DFT results

HSE12s run on hexagonal Ge1 Mn1 (P6/mmm), collinear AFM, moments changing sign from one (0001) plane to the next finished: theoretical band gap Eg = 0.00 eV [measured: Ge1 Mn1 (P213): band gap 0 eV (a metal, no gap)]
r²SCAN run on orthorhombic Al2 Cu3 Zn1 (Imma), biaxially strained by -3.6% in the (001) plane (remark: doubtful) finished: strain energy per atom = 33.48 meV atom⁻¹
EAM (force field) run on tetragonal Mo1 Ni4 Pt4 (I4/mmm) finished: volume = 13.0 Å³/atom
GGA-PBEsol run on LaSc3Co4Ge2Si2 (I4mm), -3% biaxial strain in the (001) plane finished: volume = 16.2 Å³/atom
r²SCAN run on monoclinic B2 Mn5 (C2/c), +3% strain applied along the [010] axis finished: theoretical band gap Eg = 0.00 eV
HSE run on In2Al6As6BiSb (Cm), +1.5% shear strain between [100] and [010] finished: theoretical lowest direct band-gap energy E_dir = 0.755 eV, strain energy per atom = 0.543 meV atom⁻¹, τ = 0.445 GPa
GAM run on trigonal Co1 H6 K2 Mg1 (P-3m1), P = 10 GPa finished: average DOS within approximately ±0.2 eV of the Fermi level = 0.303 states/eV per atom
EAM (force field) run on rhombohedral Au6 Co1 (R-3m) (remark: without LO-TO splitting) finished: highest Γ-point phonon frequency = 215 1/cm
optB86b-vdW run on orthorhombic Ga1 Ti5 (Cmmm) (remark: doubtful: it includes the strain energy of another functional's geometry) finished: heat of formation = -0.21 eV per atom
GGA-PBEsol run on orthorhombic Cu5 Fe1 Zr6 (Immm) finished: volume = 16.5 Å³/atom
GGA-PBEsol run on Ni2In3 (P-3m1), +1.5% uniaxial strain along [11-20], other dimensions held finished: average DOS within approximately ±0.2 eV of the Fermi level = 0.343 states/eV per atom, strain energy per atom = 1.946 meV atom⁻¹, uniaxial stress (+ tensile, − compressive) = 2.421 GPa
HSE run on trigonal C4 Si1 Ta2 Zr1 (P3m1) finished: theoretical band gap Eg = 0.00 eV